Simulation summary

Calculations on rutile FeF2 with PBE0 yield a bulk modulus K of 104 GPa. Experiment gives it a bulk modulus of 100 GPa.

Calculations on spinel ZnGa2O4 in Fd-3m with BLYP yield a mean atomic volume of 11 Å3/atom.

With AM05, we obtain for HfAu in P4/nmm an a-axis length of 3.457 Å and a c of 6.273 Å. In the lab, it shows a = 3.46 Å (TiCu type (B11)).

With DFT-PBEsol, we obtain for KTP-type TlTiO(PO4) a mean atomic volume of 14 Å3/atom. In experiments on TlTiO(PO4) (Pna21), the volume is 13.72 Å³/atom (293 K, diffraction).

With CAM-B3LYP, we obtain for Y3Ga5O12 in Ia-3d (on the r2SCAN structure) a calculated minimum direct band gap of 8.53 eV. Measurements on Y3Ga5O12 (Ia-3d) find a band gap of 6.6 eV (garnet, 298 K).

Calculations on Li2MoO3(TeO3) in P2_1/c with HSE06+D3 yield an a-axis length of 5.305 Å, a b lattice parameter of 12.851 Å, a c of 8.305 Å and a unit-cell angle β of 124.79 °.

With rev-vdW-DF2, we obtain for hematite (Fe2O3) (remark: in its own antiferromagnetic order) a magnetization M of 0.0 μ_B/atom. In experiments on Fe2O3 (R-3c), the saturation moment per atom is 0.002 μB (α (hematite), in a saturating field, along perpendicular to [111], weak ferromagnetic moment of canted antiferromagnet).

Calculations on MnGeO3 in Pbca with vdW-DF-cx yield an a-axis length of 5.459 Å, a b lattice parameter of 19.325 Å and a c of 9.217 Å. As measured, it has a = 5.477, b = 19.267, c = 9.248 Å (diffraction, on the paper's own axes).

Calculations on post-perovskite CaIrO3 with DFT-PBEsol yield a bulk modulus K of 175 GPa. Experiment gives it a bulk modulus of 181 GPa (single crystal, single-crystal compression to 8 GPa).

With DFT-PBEsol, we obtain for cubic BaZrO3 in Pm-3m (remark: of the electrons alone, at long wavelengths) an index of refraction of 2.22 and a Δn of 0.000.

Calculations on BaFe2Se3 in Pnma with DFT-PBEsol yield an a-axis length of 11.418 Å, a b lattice parameter of 5.302 Å and a c of 8.890 Å. When BaFe2Se3 (Pnma) is measured, a = 11.883, b = 5.414, c = 9.141 Å (5 K, diffraction, on the paper's own axes).

Calculations on galena (PbS) with r²SCANh yield a calculated band gap of 1.0 eV. Measurements on it find a band gap of 0.41 eV (powder, diffuse reflectance).

Calculations on HgCl in I4/mmm (on the r2SCAN+rVV10 structure) with DD-RSH-CAM with spin-orbit coupling yield a calculated minimum direct band gap of 4.60 eV.

Calculations on monoclinic CrS with revTPSS yield a formation energy per atom of -0.5 eV per atom. In the lab, it shows a formation enthalpy of -155.6 kJ/mol (monoclinic, 298 K).

With DFT-r2SCAN, we obtain for chalcopyrite CdGeP2 in I-42d a calculated minimum direct band gap of 1.19 eV. Measurements on it find a band gap of 1.8 eV.

With BEEF-vdW, we obtain for fluorapatite (Ca5(PO4)3F) an orientation-averaged shear modulus G of 40.0 GPa, a polycrystalline elastic modulus E of 102 GPa, a polycrystalline Poisson's ratio ν of 0.280, a single-crystal elastic constant C11 of 126 GPa, a single-crystal elastic constant C12 of 35.6 GPa and a single-crystal elastic constant C13 of 57.2 GPa. Measurements on it find a shear modulus of 46.4 GPa (apatite, powder, natural mineral, isotropic compact, extrapolated from high pressure to full density, ultrasonic wave propagation), a Young's modulus of 120 GPa (single crystal), a Poisson's ratio of 0.27 (fluorapatite), a C11 of 143.4 GPa (fluorapatite, sonic velocity), a C12 of 44.5 GPa (fluorapatite, single crystal, 298 K) and a C13 of 63.1 GPa (by ultrasound, on a single crystal).

Calculations on CdCl2 in R-3m (on the r2SCAN+rVV10 structure) with LC-ωPBE yield a calculated minimum direct band gap of 10.52 eV. When CdCl2 (R-3m) is measured, the band gap is 6.4 eV (single crystal, near-normal-incidence reflectance).

Calculations on rock-salt EuS with vdW-DF2 (remark: the same as its TO mode, since it is a metal in this method) yield a zone-center LO phonon frequency of 176 cm-1. When it is measured, the zone-centre LO phonon is 266 cm⁻¹ (300 K).

With r²SCAN-L, we obtain for Cs2Hg6S7 in P4_2nm a calculated minimum direct band gap of 0.82 eV. In the lab, it shows a band gap of 1.64 eV (direct).

With HSEsol, we obtain for ordered Ba0.5Sr0.5TiO3 in Fm-3m a formation energy per atom of -3.4 eV per atom.

Calculations on KEuGeS4 in P2_1 with vdW-DF3-opt2 yield a spin moment of europium of 6.40 μB.

Calculations on chalcopyrite CuInTe2 with HSE06+D3 yield an orientation-averaged shear modulus G of 21.9 GPa, a polycrystalline elastic modulus E of 57.9 GPa, a polycrystalline Poisson's ratio ν of 0.324, a single-crystal elastic constant C11 of 72.6 GPa, a single-crystal elastic constant C12 of 46.4 GPa and a single-crystal elastic constant C13 of 46.0 GPa. In the lab, it shows a Young's modulus of 64 GPa (chalcopyrite, ultrasound) and a Poisson's ratio of 0.313.

With DFT-PBE, we obtain for tetragonal BaWO4 (remark: the highest polar mode's) a zone-center TO phonon frequency of 784 cm-1.

With vdW-DF3-opt2, we obtain for BiSeI in Pnma an a-axis length of 8.711 Å, a b lattice parameter of 4.224 Å and a c of 10.613 Å. In experiments on it, a = 8.707, b = 4.22, c = 10.584 Å (on the paper's own axes).

Calculations on orthorhombic Sb2Se3 in Pnma with OFR2 yield a formation energy per atom of -0.3 eV per atom. In experiments on it, the formation enthalpy is -128.7 kJ/mol (298.15 K).

With DFT-r2SCAN, we obtain for B2 ZrCo in Pm-3m a formation energy per atom of -0.3 eV per atom. As measured, it has a formation enthalpy of -71.6 kJ/mol (298 K, direct synthesis calorimetry).

With HSEsol, we obtain for Lu5Sn3 in P6_3/mcm an a-axis length of 8.673 Å and a c of 6.325 Å.

With revPBE, we obtain for AlB2-type VB2 in P6/mmm a mean atomic volume of 8 Å3/atom. As measured, VB2 (P6/mmm) has a volume of 7.93 Å³/atom (295 K, diffraction).

With r²SCAN+D4, we obtain for Pr3Ga3Ge2O10S3 in P-62c a mean atomic volume of 15 Å3/atom.

Calculations on In2BP3O12 in P6_3/m with r²SCAN+D3 yield a mean atomic volume of 12 Å3/atom. Measurements on it find a volume of 12.42 Å³/atom (293 K, diffraction).

Calculations on monoclinic Li2CO3 with DFT (LDA) yield an a-axis length of 8.302 Å, a b lattice parameter of 4.915 Å, a c of 5.907 Å and a unit-cell angle β of 116.07 °. As measured, it has a = 8.345, b = 4.975, c = 6.16 Å (4 K, neutron powder diffraction, on the paper's own axes).

Calculations on LaV2Al20 in Fd-3m with DFT (LDA) yield a magnetization M of 0.0 μ_B/atom.